Task: estimate the MACE-MPA-0 (machine-learned potential) result for orthorhombic BaZnO$_{2}$ (Cmcm).
Answer: ΔH$_{f}$ -2.12 eV/atom

Task: estimate the HSE06 result for monoclinic AlScInN$_{3}$ (P2/m).
Answer: ΔH$_{f}$ -0.90 eV/atom

Q: What does r2SCAN give for cubic AgInC$_{4}$N$_{4}$ (P$\bar{4}$3m)?
A: The ΔH$_{f}$ is 0.44 eV/atom.

Q: What does PBEsol give for CsCoO2 (P4/nmm) (remark: not the ground state; doubtful: it relaxed to a cell whose proportions differ from the given one's by over 8%)?
A: The ΔH$_{f}$ is -1.05 eV/atom.

Experiment gives Ni2CuAl (alloy, Pm-3m) a formation enthalpy of -155.6 kJ/mol, or -0.4032 eV/atom (high-temperature direct reaction calorimetry).
Task: estimate the PBEsol result for Ni2CuAl (P4/mmm).
Answer: ΔH$_{f}$ -0.42 eV/atom

Task: estimate the r2SCAN+rVV10 result for Sb2SSeTe (P2_1/m, #11) (remark: doubtful: it includes the strain energy of another functional's geometry).
Answer: ΔH$_{f}$ -0.23 eV/atom

Task: estimate the PBEsol result for BeCu2SiTe4 (I-42m).
Answer: ΔH$_{f}$ -0.10 eV/atom

Q: What does rev-vdW-DF2 give for In2Al2AsSb3 (P3m1) (remark: doubtful: it includes the strain energy of another functional's geometry)?
A: The ΔH$_{f}$ is -0.13 eV/atom.

Q: What does r2SCAN give for orthorhombic GaAl$_{4}$N$_{5}$ (Immm)?
A: The ΔH$_{f}$ is -1.24 eV/atom.

Q: What does r2SCAN+D3(BJ)-ATM give for orthorhombic NaBiSn$_{2}$O$_{6}$ (Imm2)?
A: The ΔH$_{f}$ is -1.74 eV/atom.

Q: What does r2SCAN-L give for orthorhombic Y$_{2}$AgGe (Amm2) (remark: doubtful: it includes the strain energy of another functional's geometry)?
A: The ΔH$_{f}$ is -0.61 eV/atom.

Task: estimate the AM05 result for tetragonal BaPt$_{2}$Al$_{2}$ (I4/mmm).
Answer: ΔH$_{f}$ -0.84 eV/atom

Q: What does mBEEF give for rhombohedral InGa$_{2}$Ge (R$\bar{3}$m)?
A: The ΔH$_{f}$ is 0.17 eV/atom.

Q: What does PBEsol give for orthorhombic CuSi$_{2}$P$_{3}$ (Imm2)?
A: The ΔH$_{f}$ is -0.23 eV/atom.

Q: What does PBEsol give for WC-type ZrTe?
A: The ΔH$_{f}$ is -1.00 eV/atom.

Task: estimate the r2SCAN+rVV10 result for orthorhombic YGaTe$_{3}$ (Cmc2$_{1}$).
Answer: ΔH$_{f}$ -1.00 eV/atom

Task: estimate the rSCAN result for cubic Zr$_{3}$N$_{4}$ (remark: doubtful: it includes the strain energy of another functional's geometry).
Answer: ΔH$_{f}$ -1.81 eV/atom

Q: What does HSE06 give for trigonal Hf$_{6}$C$_{2}$O (P$\bar{3}$1m)?
A: The ΔH$_{f}$ is -1.02 eV/atom.

Task: estimate the HSE06 result for cubic La$_{2}$InGa (Fm$\bar{3}$m) (remark: doubtful: it includes the strain energy of another functional's geometry).
Answer: ΔH$_{f}$ -0.61 eV/atom

Q: What does LDA give for tetragonal MgTi$_{2}$Mo (P4/mmm)?
A: The ΔH$_{f}$ is -0.03 eV/atom.

Q: What does SevenNet-0+D3(BJ) (machine-learned potential) give for SrZnAl2O5 (C2)?
A: The ΔH$_{f}$ is -2.59 eV/atom.

Task: estimate the PET-OMAD-S (machine-learned potential) result for tetragonal MgCdHg$_{2}$Se$_{4}$ (I$\bar{4}$2m).
Answer: ΔH$_{f}$ -0.54 eV/atom

Task: estimate the PBEsol result for Y2ZnNi3 (R-3m).
Answer: ΔH$_{f}$ -0.39 eV/atom

Task: estimate the PET-OMat-S (machine-learned potential) result for Ta2MoNi (P4/mmm).
Answer: ΔH$_{f}$ -0.15 eV/atom

Task: estimate the SCAN result for rhombohedral V$_{3}$Mo$_{2}$ (R$\bar{3}$m) (remark: doubtful: it includes the strain energy of another functional's geometry).
Answer: ΔH$_{f}$ -0.14 eV/atom

Task: estimate the HSE06 result for Pd2Cd3 (P-3m1).
Answer: ΔH$_{f}$ -0.43 eV/atom

Task: estimate the PBEsol+D3(BJ) result for monoclinic Hg$_{2}$Ge$_{2}$P$_{3}$As (C2).
Answer: ΔH$_{f}$ 0.04 eV/atom

Q: What does TPSS give for strontium lanthanum nickel nitride (SrLaNi2N2) (P-4m2, #115) (remark: doubtful: it includes the strain energy of another functional's geometry)?
A: The ΔH$_{f}$ is -0.67 eV/atom.

Q: What does PBEsol give for trigonal SbNO (P3$_{2}$) (remark: doubtful: two programs disagree under PBEsol)?
A: The ΔH$_{f}$ is -0.02 eV/atom.

Q: What does SOGGA give for MgBe3Se4 (P-43m)?
A: The ΔH$_{f}$ is -0.77 eV/atom.

Task: estimate the MACE-MPA-0 (machine-learned potential) result for tetragonal Ag$_{2}$InGaS$_{4}$ (I$\bar{4}$).
Answer: ΔH$_{f}$ -0.49 eV/atom

Q: What does optB88-vdW give for rhombohedral Hf$_{3}$STe$_{5}$ (R3) (remark: doubtful: it includes the strain energy of another functional's geometry)?
A: The ΔH$_{f}$ is -0.99 eV/atom.